First-principles data

| compound | space group | case | method | result | observed |
|---|---|---|---|---|---|
| Pd | Fm-3m | - | DFT (PBE) | volume 15.3 Å³/atom | volume = 14.75 Å³/atom (diffraction) |
| rhombohedral GeTe | - | - | HSE06@PBE | calculated band gap 0.85 eV | band gap = 0.6 eV (distorted rock salt) |
| Ga2AlNAs2 | Imm2 | (100) surface, 3.7 Å film | DFT (PBEsol) | electron affinity 4.45 eV | - |
| CuAgIn$_{2}$Se$_{4}$ | I-4 | - | PET-OMAD-S (machine-learned potential) | volume 25.6 Å³/atom | - |